Be2TaVP2 (P-6m2) by DFT (LDA) → net magnetic moment μ 0.03 μ_B/atom
Cs6TiVO7 (Pc) by PBE+U → net magnetic moment μ 0.07 μ_B/atom
Co5Cu3 (P-6m2) by AM05 → net magnetic moment μ 1.02 μ_B/atom
Nb3VO8 (C222) by BLYP → net magnetic moment μ 0.05 μ_B/atom
Y2VCrO6 (P4/mmm) by DFT-PBE → net magnetic moment μ 0.45 μ_B/atom
Co3Fe (R-3m) by DFT-PBEsol → net magnetic moment μ 1.82 μ_B/atom
AgCrMn3O8 (C2/m) by PBE+U → net magnetic moment μ 0.00 μ_B/atom
Sr2TiMnO6 (P4/mmm), +2% uniaxial strain along [100], other dimensions held by DFT (LDA) (remark: not the ground state) → net magnetic moment μ 0.30 μ_B/atom
NaVO2 (C2/m), +2.4% biaxial strain in the (100) plane by revPBE → net magnetic moment μ 0.00 μ_B/atom
FeP (iron(III) phosphide) (Pnma), on the lattice of FeAs by DFT-PBEsol → net magnetic moment μ 0.00 μ_B/atom
MnFeP2O6, nanosheet by DFT (r2SCAN) → net magnetic moment μ 0.90 μ_B/atom
Fe3Co (Cmmm) by DFT (LDA) → net magnetic moment μ 2.28 μ_B/atom; vs experiment: Fe0.75Co0.25 (alloy, Im-3m): saturation moment per atom = 2.45 μB (magnetization)